Computed values

[r2SCAN] Pd2MgCaSi2 in P-3m1, No. 164: phonon contribution to the basal-plane electrical resistivity at room temperature = 12.49 μΩ-cm, phonon contribution to the c-axis resistivity at room temperature = 101.2 μΩ-cm, EPC constant λ = 0.576, mean free path of electrons at room temperature = 7.643 nm
[PBEsol] Ti2PtSi2 in P4/mbm (remark: doubtful): phonon contribution to the basal-plane electrical resistivity at room temperature = 88.21 μΩ-cm, phonon contribution to the c-axis resistivity at room temperature = 128.4 μΩ-cm, EPC constant λ = 0.396, mean free path of electrons at room temperature = 3.092 nm
[r2SCAN] RhTi2C in P6_3/mmc, No. 194: phonon contribution to the basal-plane electrical resistivity at room temperature = 12.25 μΩ-cm, phonon contribution to the c-axis resistivity at room temperature = 27.24 μΩ-cm, EPC constant λ = 0.244, mean free path of electrons at room temperature = 10.13 nm
[r2SCAN] InCuNiPd in I-4m2, No. 119: phonon contribution to the basal-plane electrical resistivity at room temperature = 5.619 μΩ-cm, phonon contribution to the c-axis resistivity at room temperature = 2.737 μΩ-cm, EPC constant λ = 0.142, mean free path of electrons at room temperature = 26.38 nm
[PBEsol] RuTiBaAs2 in I-4m2, No. 119: phonon contribution to the basal-plane electrical resistivity at room temperature = 36.16 μΩ-cm, phonon contribution to the c-axis resistivity at room temperature = 158.3 μΩ-cm, EPC constant λ = 0.542, mean free path of electrons at room temperature = 5.133 nm
[PBEsol] alpha-Ti in P63/mmc (remark: doubtful): phonon contribution to the basal-plane electrical resistivity at room temperature = 56.02 μΩ-cm, phonon contribution to the c-axis resistivity at room temperature = 52.60 μΩ-cm, EPC constant λ = 0.698, mean free path of electrons at room temperature = 2.424 nm [expt.: resistivity = 45.35 μΩ cm (α, hexagonal close-packed, single crystal, in the basal plane, 298 K), resistivity = 48 μΩ cm (single crystal, along c, 273 K), electron–phonon coupling constant = 0.38 (by McMillan's formula, from Tc and Debye temperature, mu* = 0.13)]
[r2SCAN] Ru2Ir in I4/mmm, No. 139: phonon contribution to the basal-plane electrical resistivity at room temperature = 8.500 μΩ-cm, phonon contribution to the c-axis resistivity at room temperature = 9.739 μΩ-cm, EPC constant λ = 0.634, mean free path of electrons at room temperature = 5.720 nm
[r2SCAN] Ti4CN3 in R-3m, No. 166: phonon contribution to the basal-plane electrical resistivity at room temperature = 17.59 μΩ-cm, phonon contribution to the c-axis resistivity at room temperature = 20.78 μΩ-cm, EPC constant λ = 0.610, mean free path of electrons at room temperature = 4.790 nm
[r2SCAN] VZr2C3 in P-3m1, No. 164, constrained to the Ta2VC3 lattice: phonon contribution to the basal-plane electrical resistivity at room temperature = 42.97 μΩ-cm, phonon contribution to the c-axis resistivity at room temperature = 25.84 μΩ-cm, EPC constant λ = 0.578, mean free path of electrons at room temperature = 4.020 nm
[PBEsol] Mo3Nb2Zr in P4/mmm, No. 123, constrained to the TiNb2Mo3 lattice: phonon contribution to the basal-plane electrical resistivity at room temperature = 6.783 μΩ-cm, phonon contribution to the c-axis resistivity at room temperature = 8.205 μΩ-cm, EPC constant λ = 0.417, mean free path of electrons at room temperature = 8.908 nm
[r2SCAN] HfPS in P4/nmm, No. 129: phonon contribution to the basal-plane electrical resistivity at room temperature = 23.44 μΩ-cm, phonon contribution to the c-axis resistivity at room temperature = 208.7 μΩ-cm, EPC constant λ = 0.681, mean free path of electrons at room temperature = 4.856 nm
[r2SCAN] Hf2SnAs3 in P-4m2: phonon contribution to the basal-plane electrical resistivity at room temperature = 25.61 μΩ-cm, phonon contribution to the c-axis resistivity at room temperature = 117.1 μΩ-cm, EPC constant λ = 0.561, mean free path of electrons at room temperature = 6.529 nm
[r2SCAN] scandium monotelluride (ScTe) in P-6m2, No. 187: phonon contribution to the basal-plane electrical resistivity at room temperature = 57.54 μΩ-cm, phonon contribution to the c-axis resistivity at room temperature = 70.83 μΩ-cm, EPC constant λ = 0.617, mean free path of electrons at room temperature = 2.310 nm
[r2SCAN] ZnV4C2P in P-6m2, No. 187: phonon contribution to the basal-plane electrical resistivity at room temperature = 33.66 μΩ-cm, phonon contribution to the c-axis resistivity at room temperature = 30.71 μΩ-cm, EPC constant λ = 0.205, mean free path of electrons at room temperature = 7.199 nm
[r2SCAN] Zr3Ta2HfN6 in P-6m2, No. 187: phonon contribution to the basal-plane electrical resistivity at room temperature = 88.17 μΩ-cm, EPC constant λ = 0.645, mean free path of electrons at room temperature = 3.432 nm
[r2SCAN] IrLaGe2Si in I4mm, No. 107: phonon contribution to the basal-plane electrical resistivity at room temperature = 26.46 μΩ-cm, phonon contribution to the c-axis resistivity at room temperature = 19.43 μΩ-cm, EPC constant λ = 0.387, mean free path of electrons at room temperature = 8.767 nm
[r2SCAN] TiVCN in P4/nmm, No. 129: phonon contribution to the basal-plane electrical resistivity at room temperature = 43.38 μΩ-cm, phonon contribution to the c-axis resistivity at room temperature = 191.7 μΩ-cm, EPC constant λ = 1.387, mean free path of electrons at room temperature = 1.575 nm
[r2SCAN] Ir2TaZr5 in P-4m2, No. 115, constrained to the Ti5TaIr2 lattice: phonon contribution to the basal-plane electrical resistivity at room temperature = 37.96 μΩ-cm, phonon contribution to the c-axis resistivity at room temperature = 36.00 μΩ-cm, EPC constant λ = 0.681, mean free path of electrons at room temperature = 2.806 nm
[r2SCAN] ZnTi3C in P6_3/mmc, No. 194: phonon contribution to the basal-plane electrical resistivity at room temperature = 124.7 μΩ-cm, phonon contribution to the c-axis resistivity at room temperature = 44.83 μΩ-cm, EPC constant λ = 0.491, mean free path of electrons at room temperature = 3.927 nm
[PBEsol] AlSr2O4 in I4/mmm, No. 139 (remark: doubtful): phonon contribution to the basal-plane electrical resistivity at room temperature = 86.39 μΩ-cm, phonon contribution to the c-axis resistivity at room temperature = 93.42 μΩ-cm, EPC constant λ = 0.402, mean free path of electrons at room temperature = 2.593 nm
[r2SCAN] SnRh3 in P6_3/mmc, No. 194: phonon contribution to the basal-plane electrical resistivity at room temperature = 43.30 μΩ-cm, phonon contribution to the c-axis resistivity at room temperature = 20.99 μΩ-cm, EPC constant λ = 0.561, mean free path of electrons at room temperature = 4.339 nm
[r2SCAN] ZnPt2ScSr in I-4m2, No. 119: phonon contribution to the basal-plane electrical resistivity at room temperature = 22.18 μΩ-cm, phonon contribution to the c-axis resistivity at room temperature = 14.88 μΩ-cm, EPC constant λ = 0.228, mean free path of electrons at room temperature = 10.57 nm
[PBEsol] TaScC2 in R-3m, No. 166, constrained to the YTaC2 lattice: phonon contribution to the basal-plane electrical resistivity at room temperature = 41.91 μΩ-cm, phonon contribution to the c-axis resistivity at room temperature = 44.28 μΩ-cm, EPC constant λ = 0.466, mean free path of electrons at room temperature = 6.622 nm
[PBEsol] Al4N3P in P3m1, No. 156 (remark: doubtful): phonon contribution to the basal-plane electrical resistivity at room temperature = 43.42 μΩ-cm, phonon contribution to the c-axis resistivity at room temperature = 67.99 μΩ-cm, EPC constant λ = 0.161, mean free path of electrons at room temperature = 23.43 nm
[r2SCAN] Ga2ZnAuLa in I-4m2, No. 119, constrained to the LaCuZnGa2 lattice: phonon contribution to the basal-plane electrical resistivity at room temperature = 15.47 μΩ-cm, phonon contribution to the c-axis resistivity at room temperature = 12.29 μΩ-cm, EPC constant λ = 0.387, mean free path of electrons at room temperature = 9.937 nm
[r2SCAN] Ta2SiP3 in P-4m2, No. 115, constrained to the Hf2SiP3 lattice: phonon contribution to the basal-plane electrical resistivity at room temperature = 33.81 μΩ-cm, phonon contribution to the c-axis resistivity at room temperature = 143.3 μΩ-cm, EPC constant λ = 0.442, mean free path of electrons at room temperature = 5.440 nm
[PBEsol] NiAs-type niobium monosulfide, starting prototype: NiAs (remark: doubtful): phonon contribution to the basal-plane electrical resistivity at room temperature = 34.66 μΩ-cm, phonon contribution to the c-axis resistivity at room temperature = 33.30 μΩ-cm, EPC constant λ = 1.095
[r2SCAN] YNiSi2 in R-3m: phonon contribution to the basal-plane electrical resistivity at room temperature = 13.11 μΩ-cm, phonon contribution to the c-axis resistivity at room temperature = 18.33 μΩ-cm, EPC constant λ = 0.271, mean free path of electrons at room temperature = 11.44 nm
[r2SCAN] GaCaBa in I4mm, No. 107: phonon contribution to the basal-plane electrical resistivity at room temperature = 39.79 μΩ-cm, phonon contribution to the c-axis resistivity at room temperature = 71.55 μΩ-cm, EPC constant λ = 0.438, mean free path of electrons at room temperature = 4.823 nm
[PBEsol] TiZr2Zn3 in P4/mmm (remark: doubtful): phonon contribution to the basal-plane electrical resistivity at room temperature = 30.18 μΩ-cm, phonon contribution to the c-axis resistivity at room temperature = 37.04 μΩ-cm, EPC constant λ = 0.082, mean free path of electrons at room temperature = 16.32 nm
[r2SCAN] AlZr in P4/mmm, No. 123: phonon contribution to the basal-plane electrical resistivity at room temperature = 16.34 μΩ-cm, phonon contribution to the c-axis resistivity at room temperature = 28.70 μΩ-cm, EPC constant λ = 0.510, mean free path of electrons at room temperature = 5.643 nm [expt.: AlZr (Cmcm): resistivity = 105 μΩ cm (293 K)]
[PBEsol] fcc palladium, (111) in-plane biaxial strain of -0.75%: phonon contribution to the basal-plane electrical resistivity at room temperature = 7.537 μΩ-cm, phonon contribution to the c-axis resistivity at room temperature = 8.031 μΩ-cm, EPC constant λ = 0.327, mean free path of electrons at room temperature = 7.873 nm [expt.: unstrained Pd (Fm-3m): resistivity = 10.54 μΩ cm (polycrystal, 293 K, handbook value); unstrained Pd (fcc, Fm-3m): resistivity = 10.8 μΩ cm (273 K)]